Calculated properties

r2SCAN+D3(BJ) gives Cs4Na2Li2TeSe3 [Fmm2] (remark: doubtful: it includes the strain energy of another functional's geometry) a ΔH<sub>mix</sub> relative to Cs<sub>2</sub>NaLiTe<sub>2</sub> (P-4m2) and Cs<sub>2</sub>NaLiSe<sub>2</sub> (P-4m2) of 9.856 meV atom⁻¹.
PBEsol gives NbTa<sub>2</sub>Mo<sub>3</sub> [Amm2] a polycrystalline P-wave velocity of 5.304 km s⁻¹, a shear sound speed (polycrystalline) of 2.615 km s⁻¹ and a Debye temperature from elastic constants of 344.4 K.
MACE-MPA-0 (machine-learned potential) gives TiCuB [Cmcm] (-0.75% biaxial strain in the (001) plane) a lowest zone-center optical phonon frequency (negative if imaginary) of 141.0 1/cm.
r2SCAN gives GaAl<sub>2</sub>BN<sub>4</sub> [I-42m] (P = 3 GPa) a lowest zone-center optical phonon frequency (negative if imaginary) of 273.5 1/cm, a directionally averaged lattice thermal conductivity κ<sub>L</sub> at room temperature of 84.92 W/m·K, a κ<sub>L</sub> perpendicular to c at room temperature of 90.50 W/m·K, a κ<sub>L</sub>,c(300 K) of 73.75 W/m·K and a mean phonon thermal conductivity κ<sub>ph</sub> at room temperature, excluding phonon-isotope scattering of 89.13 W/m·K.
LDA gives Pb2SnSTe2 [P3m1] (+1.6% biaxial strain in the (0001) plane) a V/N of 30 A^3/atom.
r2SCAN+D4 gives RbCuS [I4/mmm] (input structure in space group I4/mmm) a static dielectric constant κ of 6.
r2SCAN predicts that tetragonal MoGe<sub>2</sub> ([001] axis strained uniaxially by -0.8%) has a V/N of 15 A^3/atom. Experiment gives unstrained MoGe2 (Pnma) a volume of 15.65 Å³/atom (diffraction).
SevenNet-l3i5 (machine-learned potential) predicts that Ti<sub>2</sub>NiSi [P4/mmm] has a bulk modulus of 156 GPa.
WC gives CaHfGa [P4/nmm] a DOS within ~0.2 eV of E<sub>F</sub> of 0.810 states/eV per atom.
B1WC predicts that Ga2AlN2P [Imm2] (+1% biaxial strain in the (100) plane) has a calculated band gap E<sub>g</sub> of 0.9 eV.
LAK gives HfPdAgAl [F-43m] a DOS within ~0.2 eV of E<sub>F</sub> of 0.357 states/eV per atom and a mean magnitude of the group velocity on the Fermi surface of 5.319 10⁵ m/s.
HSE06 predicts that YAgP [P-6m2] has a DOS within ~0.2 eV of E<sub>F</sub> of 0.425 states/eV per atom, a mean magnitude of the group velocity on the Fermi surface of 5.149 10⁵ m/s, a Hill shear modulus of 36.63 GPa, a Hill Young's modulus E<sub>H</sub> of 97.60 GPa, an elastic constant C<sub>11</sub> of 165.4 GPa and an elastic constant C<sub>12</sub> of 127.5 GPa.
HSE06 predicts that CV<sub>2</sub> [P-3m1] (remark: without LO-TO splitting) has a top zone-centre optical mode of 703 1/cm.
HSE06 predicts that K<sub>2</sub>BaMo<sub>2</sub>O<sub>8</sub> [R-3m] has a V/N of 18 A^3/atom.
optPBE-vdW predicts that Zn<sub>2</sub>SbBr [I-42d] (remark: doubtful) has a m<sub>h</sub>* (harmonic average over directions) of 3.194 mₑ.
r2SCAN+D3(BJ) predicts that ScPd<sub>2</sub>ZnGa<sub>2</sub> [P-3m1] has a formation enthalpy of -0.7 eV per atom.
PBEsol gives Sr<sub>2</sub>O<sub>5</sub>I [C2] a lowest zone-center optical phonon frequency (negative if imaginary) of 114.1 1/cm.
optB88-vdW predicts that HfSeH<sub>2</sub> [R-3m] has a calculated band gap E<sub>g</sub> of 0.6 eV.
MACE-MPA-0 (machine-learned potential) predicts that ZrPd<sub>2</sub> [I4/mmm] (keeping the TiPd<sub>2</sub> lattice) (remark: without LO-TO splitting) has a top zone-centre optical mode of 217 1/cm.
PET-MAD-S 1.6 (machine-learned potential) gives VNbMoP3 [R3] a Hill shear modulus of 127.2 GPa, a Hill Young's modulus E<sub>H</sub> of 309.5 GPa, an elastic constant C<sub>11</sub> of 288.2 GPa, an elastic constant C<sub>12</sub> of 95.89 GPa, an elastic constant C<sub>13</sub> of 119.2 GPa and an elastic constant C<sub>33</sub> of 426.1 GPa.
PBEsol predicts that Ta<sub>5</sub>V [Cmmm] (biaxial ε<sub>∥</sub> = +1.5%, (010) plane) has a lowest zone-center optical phonon frequency (negative if imaginary) of 80.14 1/cm.
HSE06 gives LaIrIn<sub>3</sub> [I4mm] a calculated band gap E<sub>g</sub> of 0.0 eV.
r2SCAN+SOC gives Ta<sub>3</sub>Ru [P4/mmm] a DOS within ~0.2 eV of E<sub>F</sub> of 0.381 states/eV per atom and a mean magnitude of the group velocity on the Fermi surface of 5.969 10⁵ m/s.
PBEsol predicts that Zr<sub>3</sub>Ti<sub>3</sub>Mn<sub>2</sub>CoPd<sub>3</sub> [Cmm2] (remark: doubtful: it relaxed to a cell whose proportions differ from the given one's by over 8%) has a V/N of 15 A^3/atom.